Computed values

When cubic VBaO3 is calculated with DFT-PBEsol, the ρ is 6.536 g/cc, the average nearest-neighbour interatomic distance is 2.120 Å, the a is 3.915 Å and the mean V-site bond distance (CN = 6) is 1.958 Å. Experimentally, it has a = 3.943 Å (295 K, Rietveld analysis of diffraction data).
When K2CrAgBr6 (Fm-3m) is calculated with DFT-PBEsol, the ρ is 4.167 g/cc, the average nearest-neighbour interatomic distance is 2.759 Å, the a is 10.46 Å and the mean Cr-site bond distance (CN = 6) is 2.494 Å.
We ran DFT-PBE on AlAgPtCo (P4mm) and found that its ρ is 11.18 g/cc and its average nearest-neighbour interatomic distance is 2.576 Å.
We ran DFT-PBEsol on Mg5ZnP2BiAs (Amm2) and found that its ρ is 3.777 g/cc, its average nearest-neighbour interatomic distance is 2.512 Å, its a is 6.478 Å, its cell parameter along the b axis is 8.543 Å, its c is 8.464 Å and its average distance from the Mg site to the atoms in its nearest-neighbour shell is 2.637 Å.
When ordered LuGa0.5Al0.5O3 (R3) is calculated with DFT-PBEsol, the ρ is 8.108 g/cc, the average nearest-neighbour interatomic distance is 1.989 Å, the a is 5.250 Å, the c is 13.97 Å and the mean Lu-site bond distance (CN = 6) is 2.191 Å.
When GeCO4 (C2) is calculated with DFT-PBE, the ρ is 2.842 g/cc, the average nearest-neighbour interatomic distance is 1.471 Å, the a is 9.139 Å, the cell parameter along the b axis is 5.424 Å, the c is 7.022 Å and the angle between the a and c axes of the conventional cell is 93.68 deg.
When TaMo2S3Se3 (P3m1) is calculated with PBE+D3(BJ), the ρ is 6.954 g/cc, the average nearest-neighbour interatomic distance is 2.465 Å, the a is 3.270 Å, the c is 18.20 Å and the mean Ta-site bond distance (CN = 6) is 2.511 Å.
When ZrLiKS3 (Cmcm) is calculated with DFT-PBE, the ρ is 2.873 g/cc, the average nearest-neighbour interatomic distance is 2.520 Å, the a is 3.822 Å, the cell parameter along the b axis is 14.10 Å, the c is 10.02 Å and the mean Li-site bond distance (CN = 4) is 2.327 Å.
We ran DFT-PBEsol on Be3NF3 (Pm-3m) and found that its ρ is 3.354 g/cc, its average nearest-neighbour interatomic distance is 1.824 Å, its a is 3.648 Å and its mean Be-site bond distance (CN = 6) is 1.824 Å.
When SnNbPb2O6 (P4/mmm) is calculated with DFT-PBEsol, the ρ is 8.857 g/cc, the average nearest-neighbour interatomic distance is 2.182 Å, the a is 4.077 Å, the c is 8.144 Å and the mean Nb-site bond distance (CN = 6) is 2.016 Å.
When Lu2YCeO6 (R32) is calculated with DFT-PBEsol, the ρ is 8.140 g/cc, the average nearest-neighbour interatomic distance is 2.172 Å, the a is 5.824 Å, the c is 14.06 Å and the mean Ce-site bond distance (CN = 3) is 2.256 Å.
We ran DFT-PBE on PtZrHfP (P2_1/m) and found that its ρ is 11.33 g/cc, its average nearest-neighbour interatomic distance is 2.609 Å, its a is 5.409 Å, its cell parameter along the b axis is 3.720 Å, its c is 7.673 Å and its angle between the a and c axes of the conventional cell is 109.7 deg.
We ran PBE+D3(BJ) on tetragonal BiOBr and found that its ρ is 8.059 g/cc, its average nearest-neighbour interatomic distance is 2.620 Å, its a is 3.937 Å, its c is 8.108 Å and its mean Br-site bond distance (CN = 17) is 3.599 Å. Measurements on it find a density of 8.11 g/cm³ (tetragonal) and a = 3.915, c = 8.076 Å (tetragonal).
We ran DFT-PBEsol on Al2Ru4NbTi (Pmm2) and found that its ρ is 8.660 g/cc, its average nearest-neighbour interatomic distance is 2.563 Å, its a is 3.909 Å, its cell parameter along the b axis is 4.091 Å, its c is 7.184 Å and its mean Ru-site bond distance (CN = 12) is 2.730 Å.
When AuCoSn2 (P3m1) is calculated with DFT-r2SCAN, the ρ is 10.54 g/cc, the average nearest-neighbour interatomic distance is 2.597 Å, the a is 4.106 Å, the c is 15.98 Å and the mean Co-site bond distance (CN = 8) is 2.605 Å.
We ran DFT-r2SCAN on SnAgCu2 (Fm-3m) (remark: doubtful) and found that its ρ is 9.375 g/cc, its average nearest-neighbour interatomic distance is 2.730 Å, its a is 6.304 Å and its mean Ag-site bond distance (CN = 8) is 2.730 Å.
We ran DFT-PBE on B2NAs (Cm) and found that its ρ is 4.206 g/cc, its average nearest-neighbour interatomic distance is 1.649 Å, its a is 6.183 Å, its cell parameter along the b axis is 2.796 Å, its c is 5.154 Å and its angle between the a and c axes of the conventional cell is 101.6 deg.
We ran DFT-PBE on Mo2Zr4BN (P-3m1) and found that its ρ is 7.336 g/cc, its average nearest-neighbour interatomic distance is 2.477 Å, its a is 3.246 Å, its c is 14.43 Å and its mean B-site bond distance (CN = 6) is 2.390 Å.
When SiPd (P6_3/mmc) is calculated with DFT-PBEsol, the ρ is 7.265 g/cc, the average nearest-neighbour interatomic distance is 2.493 Å, the a is 3.650 Å, the c is 5.331 Å and the mean Pd-site bond distance (CN = 6) is 2.493 Å. Measurements on SiPd (MnP type, Pnma) find a density of 7.693 g/cm³ (X-ray density).
We ran DFT-PBEsol on MgS (P6_3mc) and found that its ρ is 2.075 g/cc, its average nearest-neighbour interatomic distance is 2.446 Å, its a is 4.002 Å, its c is 26.01 Å and its mean Mg-site bond distance (CN = 4) is 2.447 Å. When MgS (Fm-3m) is measured, the density is 2.68 g/cm³ (pycnometry).
We ran DFT-PBE on Co3Ag3Sn2 (R3m) and found that its ρ is 9.164 g/cc, its average nearest-neighbour interatomic distance is 2.613 Å, its a is 4.425 Å, its c is 23.65 Å and its average distance from the Co site to the atoms in its nearest-neighbour shell is 2.933 Å.
When SnO2 (P4_2/nmc) is calculated with DFT-r2SCAN, the ρ is 7.318 g/cc, the average nearest-neighbour interatomic distance is 2.019 Å, the a is 3.549 Å, the c is 5.429 Å and the mean Sn-site bond distance (CN = 4) is 2.019 Å. When SnO2 (tetragonal, P42/mnm) is measured, the density is 6.85 g/cm³ (298 K).
We ran DFT-PBEsol on BAlN2 (Cm) and found that its ρ is 3.372 g/cc, its average nearest-neighbour interatomic distance is 1.662 Å, its a is 10.43 Å, its cell parameter along the b axis is 2.821 Å, its c is 4.975 Å and its angle between the a and c axes of the conventional cell is 117.7 deg.
When LiAsSe2 (P4/mmm) is calculated with DFT-PBEsol, the ρ is 5.185 g/cc, the average nearest-neighbour interatomic distance is 2.629 Å, the a is 3.821 Å, the c is 5.258 Å and the min. NN distance for Li is 2.629 Å.
We ran DFT-PBEsol on rock-salt AlN and found that its ρ is 4.103 g/cc, its average nearest-neighbour interatomic distance is 2.024 Å, its a is 4.049 Å and its mean Al-site bond distance (CN = 6) is 2.024 Å. When it is measured, a = 4.045 Å (powder). When AlN (P63mc) is measured, the density is 3.23 g/cm³ (298 K).
We ran DFT-PBEsol on rock-salt VC (+1.6% biaxial strain in the (001) plane) and found that its ρ is 5.790 g/cc, its average nearest-neighbour interatomic distance is 2.052 Å, its shortest C–X distance (X in the first shell) is 2.052 Å, its maximum first-shell bond length around carbon is 2.098 Å and its strain perpendicular to the (001) plane is -0.614 %. As measured, unstrained VC (Fm-3m) has a density of 5.77 g/cm³ (specific gravity).
When GaAl3As4 (Cc) is calculated with DFT-PBEsol, the ρ is 4.087 g/cc, the average nearest-neighbour interatomic distance is 2.457 Å, the a is 13.91 Å, the cell parameter along the b axis is 8.029 Å, the c is 6.953 Å and the angle between the a and c axes of the conventional cell is 109.5 deg.
We ran DFT-PBEsol on AlCuSSe (Cc) and found that its ρ is 4.244 g/cc, its average nearest-neighbour interatomic distance is 2.303 Å, its a is 7.660 Å, its cell parameter along the b axis is 7.660 Å, its c is 6.575 Å and its angle between the a and c axes of the conventional cell is 125.2 deg.
When Mn2SeTe (P3m1) is calculated with DFT-PBE (remark: not the ground state), the ρ is 4.508 g/cc, the average nearest-neighbour interatomic distance is 2.612 Å, the a is 4.352 Å, the c is 7.107 Å and the mean Mn-site bond distance (CN = 4) is 2.669 Å.
We ran DFT-PBE on B2 ZnTi (Pm-3m) and found that its ρ is 6.065 g/cc, its average nearest-neighbour interatomic distance is 2.721 Å, its a is 3.142 Å and its mean Zn-site bond distance (CN = 8) is 2.721 Å. Measurements on it find a = 3.146 Å (B2 (CsCl type)).
When Nb2Ru3Ag (R-3m) is calculated with DFT-PBE, the ρ is 10.24 g/cc, the average nearest-neighbour interatomic distance is 2.716 Å, the a is 5.161 Å, the c is 12.59 Å and the mean Ru-site bond distance (CN = 12) is 2.800 Å.
When TiPbCu2Se4 (I-4) is calculated with DFT-PBE, the ρ is 5.627 g/cc, the average nearest-neighbour interatomic distance is 2.508 Å, the a is 5.898 Å, the c is 11.84 Å and the mean Ti-site bond distance (CN = 4) is 2.441 Å.